Simulation summary

With DFT (LDA), we obtain for Sn4P5N3 in R3 (remark: doubtful: it includes the strain energy of another functional's geometry) a ΔE_f of -0.01 eV atom⁻¹. Calculations on MgTaRuCu in F-43m with DFT (LDA) yield a ΔE_f of -0.04 eV atom⁻¹. Calculations on Cs3RbS2 in P-4m2 with DFT-r2SCAN yield a ΔE_f of -1.24 eV atom⁻¹. With r2SCAN+rVV10, we obtain for CdSnSeTe in P63mc a ΔE_f of -0.34 eV atom⁻¹. Calculations on ScMn3Au12 in P4/mmm with DFT-r2SCAN (remark: not the ground state; doubtful: it includes the strain energy of another functional's geometry) yield a ΔE_f of -0.26 eV atom⁻¹. With GAM, we obtain for In5GaN2As4 in Cm a ΔE_f of 0.22 eV atom⁻¹. With DFT-PBEsol, we obtain for YFe2NiGa4 in R-3m a ΔE_f of -0.32 eV atom⁻¹. With DFT-PBEsol, we obtain for In4Al3P4Sb3 in R3m a ΔE_f of -0.17 eV atom⁻¹. With OFR2, we obtain for Ni5PtSi3 in Amm2 (remark: doubtful: it includes the strain energy of another functional's geometry) a ΔE_f of -0.52 eV atom⁻¹. Calculations on InSe (indium monoselenide) in I4/mmm with PET-OMat-S (machine-learned potential) yield a ΔE_f of -0.46 eV atom⁻¹. Experimentally, InSe (R3m) has a formation enthalpy of -118 kJ/mol (powder, 298 K, standard enthalpy from Barin's thermochemical tables). Calculations on Ta4VW in Pmmm with DFT-HSE06 (remark: doubtful: it includes the strain energy of another functional's geometry) yield a ΔE_f of -0.02 eV atom⁻¹. With DFT-r2SCAN, we obtain for MgSc3Se in Cmcm a ΔE_f of -0.66 eV atom⁻¹. Calculations on In2Al4Sb3As3 in P3m1 with DFT-r2SCAN yield a ΔE_f of -0.32 eV atom⁻¹. Calculations on BaCu2Ga in R-3m with vdW-DF-C09 yield a ΔE_f of -0.21 eV atom⁻¹. With DFT (LDA), we obtain for SbGaSeTe2 in R3m a ΔE_f of -0.20 eV atom⁻¹. With DFT-PBEsol, we obtain for Ba3CoC4 in C2/m a ΔE_f of 0.00 eV atom⁻¹.